Simulation summary

## GeSb2Se2Te2, sheet, +2.4% biaxial strain in its plane
DFT-r2SCAN results
remark: doubtful
IP: 4.58 eV

## Ni2Ge (P63/mmc)
DFT (LDA) results
atomic volume: 11.0 Å³ per atom

## zinc-blende MgS
PET-OMat-S (machine-learned potential) results
longitudinal wave velocity of the polycrystalline aggregate: 6.340 km s⁻¹
polycrystalline shear wave velocity: 3.110 km s⁻¹
Debye characteristic temperature from elastic data: 365.1 K

## Li2O (No. 224)
HSE03 results
calculated lowest direct bandgap: 4.669 eV

## La2RuAlO6 (P4/mmm)
DFT-PBEsol results
remark: doubtful
net magnetization: 0.03 μB/atom

## anatase-type ZrO2
PET-OMat-S (machine-learned potential) results
K0: 172 GPa
measured: ZrO2 (P21/c): bulk modulus 187 GPa (single crystal, average of single-crystal elastic constants from Brillouin scattering)

## MgCdZn2S4 (Amm2), +2.4% biaxial strain in the (010) plane
DFT-r2SCAN results
calculated lowest direct bandgap: 2.237 eV

## ordered In0.5Ga0.5S0.25Se0.75, ultrathin sheet, -1.5% biaxial strain in its plane
RPBE results
remark: doubtful
IP: 5.68 eV

## Sc4GaB2N7 (No. 8), on the lattice of Sc4InB2N7
DFT-PBE results
mean nearest-neighbour distance: 1.821 Å
average Ga-site bond length (3 nearest neighbors): 1.915 Å

## GeGa2Te4 (No. 119)
DFT-PBE results
atomic volume: 28.6 Å³ per atom

## ScSbSTe2, ultrathin sheet
DFT-PBEsol results
heat of formation: -0.77 eV atom⁻¹

## SiO2 (No. 46), at 16 GPa
HSE06@PBE results
calculated lowest direct bandgap: 7.741 eV
measured: SiO2 (P42/mnm) at ambient pressure: optical gap 8.75 eV (single crystal, 290 K, optical absorption threshold)

## ZrSi3O8 (No. 160)
DFT-PBEsol results
ρ_calc: 2.104 g/cm3
mean nearest-neighbour distance: 1.642 Å
a: 5.443 Å
c-axis length: 27.99 Å
average Zr-site bond length (4 nearest neighbors): 1.919 Å

## Hf2NbCN2 (No. 44)
DFT-PBEsol results
atomic volume: 11.3 Å³ per atom

## ordered Mg0.5Zn0.5Se0.25Te0.75 (No. 42), -1.5% uniaxial strain along [100], other dimensions held
HSE06@PBE results
calculated lowest direct bandgap: 2.304 eV

## ordered Hf0.75Ti0.25O2 (No. 121)
DFT-PBEsol results
hole effective mass mh* harmonically averaged over directions: 1.579 m0

## AuCu3Ge4 (No. 10), -1.5% uniaxial strain along [100]
PET-OMat-S (machine-learned potential) results
atomic volume: 16.9 Å³ per atom

## NaAuH2O2 (No. 6)
SevenNet-l3i5 (machine-learned potential) results
remark: doubtful: it relaxed to a cell whose proportions differ from the given one's by over 8%
heat of formation: -0.68 eV atom⁻¹

## TiO2 (No. 154)
GLLB-SC results
calculated energy band gap: 5.86 eV
measured: TiO2 (phase not stated): band gap 3.1 eV (approximate)

## SnPtS3Se, ultrathin sheet, +1.5% uniaxial strain along a shortest lattice vector
DFT-PBEsol results
remark: doubtful
IP: 6.28 eV

## MgLiP (Pnma)
DFT-PBE results
hole effective mass mh* harmonically averaged over directions: 0.333 m0
Voigt–Reuss–Hill shear modulus: 38.90 GPa
Hill-averaged Young's modulus: 95.52 GPa
ν_VRH: 0.228
longitudinal wave velocity of the polycrystalline aggregate: 7.132 km s⁻¹

## δ-WN
r²SCAN+rVV10 results
atomic volume: 10.1 Å³ per atom
measured: volume 10.23 Å³/atom (diffraction)

## ScGa2AlO6 (No. 146)
DFT-PBE results
atomic volume: 10.2 Å³ per atom

## CdSnN2 (No. 115), on the lattice of ZnSnN2
HSEsol results
calculated lowest direct bandgap: 0.634 eV

## SrPbAsI (Pmm2)
PBE+D3(BJ) results
calculated lowest direct bandgap: 1.116 eV

## rock-salt AgCl (No. 225), at 2 GPa
DFT-PBE results
electron effective mass: 0.27 m0
measured: AgCl (Fm-3m) at ambient pressure: electron mass 0.431 m_e (polaron mass, cyclotron resonance)

## Na3PS2Se2 (No. 42)
DFT-r2SCAN results
calculated lowest direct bandgap: 2.004 eV

## CoNiSi4 (No. 166), at 2.5 GPa
DFT-r2SCAN results
atomic volume: 12.5 Å³ per atom

## TiMo (R-3m)
DFT-PBE results
heat of formation: 0.18 eV atom⁻¹

## CdCoO3 (P4/mmm), started as P4/mmm
LAK results
net magnetization: 0.50 μB/atom

## Ba3PbTa2O9 (No. 164)
DFT-r2SCAN results
electron effective mass: 1.48 m0

## Mg2YNbO6 (No. 9)
PBE+U results
remark: doubtful
hole effective mass mh* harmonically averaged over directions: 4.084 m0